Calculated properties

* WMoS2Se2 (space group P-6m2), -1% uniaxial strain along [1-100]: GFN1-xTB (tight binding) volume per atom 18 Å3/atom
* Ta3WC2 (space group P-3m1), P-3m1 order with 12% unlike pairs: r2SCAN volume per atom 13 Å3/atom
* Al1 Ga2 P3 (space group P3m1): PBEsol volume per atom 20 Å3/atom
* indium bismuthide (space group R-3m): LDA volume per atom 28 Å3/atom [experiment: InBi (P4/nmm): volume 29.88 Å³/atom (diffraction)]
* N7 Nb6 Ta1 (space group R-3): MACE-MPA-0 (machine-learned potential) volume per atom 11 Å3/atom
* GaAlSe3 (space group Cm): SCAN (remark: doubtful: it includes the strain energy of another functional's geometry) enthalpy of formation -0.7 eV/atom
* In2B3As2Sb3 (space group Cm): PBEsol DOS near E_F (about ±0.2 eV) 0.364 states/eV per atom
* H2 O3 Te1 (space group P1): r2SCAN theoretical band gap 3.9 eV
* Ir1 Ni1 Si1 (space group P6_3/mmc): revPBE frequency of the lowest Γ-point optical mode (negative values denote imaginary frequencies) -112.9 cm⁻¹
* chromium(III) chloride, freestanding sheet, biaxial strain ε_∥ = +1%: PBEsol (remark: without LO-TO splitting) top zone-centre optical mode 375 cm⁻¹
* Nb2S5 (space group I4/mmm): PBEsol unit-cell parameter a 6.426 Å, c-axis length 11.39 Å, crystallographic density D_x 2.445 g/cm^3, average distance from each atom to its closest neighbor 2.312 Å, minimum first-shell coordination distance d_min of S 2.268 Å, maximum distance from S to its first-shell neighbors 2.344 Å
* MgZnO2 (space group R-3m), +1.6% biaxial strain in the (0001) plane: SCAN theoretical lowest direct band-gap energy E_dir 3.514 eV [experiment: MgZnO2 (alloy, P63mc): band gap 4.5 eV (film)]